kalsilite (KAlSiO₄) in P6₃, Fe_Si defect, 1 out of 6
functional: PBE0
computed max. energy gap near E_F: 2.605 eV
computed energy gap between occupied and unoccupied states: 2.101 eV
net magnetic moment of the simulation cell (spin only): 4 Bohr magnetons
highest spin moment of any atom: 3.451 Bohr magnetons

alpha-PbO2-type SnO2 in Pbcn, Ga substituting for Sn, 1 in 8
functional: HSE
computed max. energy gap near E_F: 1.452 eV
computed energy gap between occupied and unoccupied states: 1.191 eV
net magnetic moment of the simulation cell (spin only): 1 Bohr magnetons
highest spin moment of any atom: 0.452 Bohr magnetons
observed: SnO2 (Pbcn): band gap = 3.74 eV (film, optical transmission)

CuAu-ordered GaAlAs₂ in P4̄m2, Sn_Ga defect, 1 out of 8
functional: GGA-PBE
computed max. energy gap near E_F: 0.837 eV
computed energy gap between occupied and unoccupied states: 0.000 eV

InGaS₂ in P6̄m2
functional: vdW-DF-cx
computed max. energy gap near E_F: 0.978 eV
computed energy gap between occupied and unoccupied states: 0.978 eV

BiSb₃Se₃Te₃ in Pm
functional: PBE+D3(BJ)
computed max. energy gap near E_F: 0.259 eV
computed energy gap between occupied and unoccupied states: 0.259 eV

YSc₃AlN₅ in Cm
functional: HSEsol
computed max. energy gap near E_F: 1.194 eV
computed energy gap between occupied and unoccupied states: 1.194 eV

Ge₃Si₃N₈ in Imm2, In_Ge defect (4-fold site), 1 out of 6
functional: DFT-LDA
computed max. energy gap near E_F: 2.282 eV
computed energy gap between occupied and unoccupied states: 0.000 eV

GeSiO₄ in Pmn2₁
functional: HSE06@PBE
computed max. energy gap near E_F: 4.894 eV
computed energy gap between occupied and unoccupied states: 4.894 eV